First-principles data

With r²SCAN+rVV10, we obtain for YCsO₂ (P6₃/mmc) a computed least direct gap of 3.57 eV.
With DFT-HSE06, we obtain for CuSbN2F6 (Pnma) a computed least direct gap of 3.79 eV and a computed band gap with spin-orbit coupling of 3.72 eV.
Calculations on Ti₃Au₂La₂O₁₀ (Cmce) with DFT-HSE06 yield a computed least direct gap of 1.28 eV, a computed band gap with spin-orbit coupling of 1.09 eV, a density of 7.26 g/cm³ and an energy above competing phases of 80 meV/atom.
Calculations on BaSi₂S₅ (R-3c) with DFT-HSE06 yield a computed least direct gap of 3.89 eV and a computed band gap with spin-orbit coupling of 3.88 eV.
With DFT-HSE06, we obtain for AlHgPSe (Pca2₁) a computed least direct gap of 2.08 eV and a computed band gap with spin-orbit coupling of 2.02 eV.
With DFT-HSE06, we obtain for Bi₄O₇ (P-1) a computed least direct gap of 2.29 eV and a computed band gap with spin-orbit coupling of 2.13 eV. In the lab, it shows a band gap of 1.82 eV (powder, UV-vis diffuse reflectance) and a band gap of 1.89 eV (optical gap quoted from earlier work).
Calculations on Na2PtTe3 (C2/m) with DFT-HSE06 yield a computed least direct gap of 1.13 eV and a computed band gap with spin-orbit coupling of 0.43 eV.
Calculations on SnRbGeSiP₃ (I4/m) with DFT-HSE06 yield a computed least direct gap of 1.85 eV.
With DFT-HSE06, we obtain for SnVO₇P (P-1) a computed least direct gap of 5.04 eV and a computed band gap with spin-orbit coupling of 4.94 eV.
Calculations on Mg2Mn3O8 (P4332) with DFT-HSE06 yield a computed least direct gap of 3.69 eV and a density of 4.11 g/cm³.
With DFT-HSE06, we obtain for SrBiGeOHSe₃ (C2/m) a computed least direct gap of 1.36 eV.
Calculations on InCdCl₃ (Pnma) with DFT-HSE06 yield a computed least direct gap of 3.08 eV and a computed band gap with spin-orbit coupling of 2.90 eV.
With rev-vdW-DF2, we obtain for SrH2S4 (P21) a computed least direct gap of 1.71 eV.
With DFT-r2SCAN, we obtain for thorium dioxide (Fm-3m) a computed least direct gap of 4.99 eV. Measurements on ThO2 (Fm-3m) find a band gap of 5.5 eV (approximate).
Calculations on Cr₃Al₃Y₄F₃₀ (R-3) with DFT-HSE06 yield a computed least direct gap of 5.56 eV.
Calculations on AlGeTe (R-3m) with DFT-HSE06 yield a computed least direct gap of 1.11 eV and a computed band gap with spin-orbit coupling of 1.03 eV.
With DFT-HSE06, we obtain for MgZnAl4As4Te2 (Pmc21) a computed least direct gap of 2.39 eV.
With r²SCANh, we obtain for InAuO₂ (R-3m) a computed least direct gap of 2.27 eV, a computed band gap with spin-orbit coupling of 0.91 eV, a density of 9.76 g/cm³ and an energy above competing phases of 16 meV/atom.
With DFT-HSE06, we obtain for Al₂Cs₃H₃F₆ (P6₃/mmc) a computed least direct gap of 6.38 eV.
With DFT-HSE06, we obtain for LaP5O14 (P21/c) a computed least direct gap of 7.57 eV.
With DFT-HSE06, we obtain for MgB₂N₂ (R-3m) a computed least direct gap of 5.59 eV.
Calculations on 2H-Ge₀.₅Si₀.₅ with DFT-r2SCAN yield a computed least direct gap of 0.79 eV.
With DFT-HSE06, we obtain for Si2TeO7 (Pa-3) a computed least direct gap of 4.87 eV.
Calculations on Mg2C (Fm-3m) with DFT-HSE06 yield a computed least direct gap of 2.31 eV.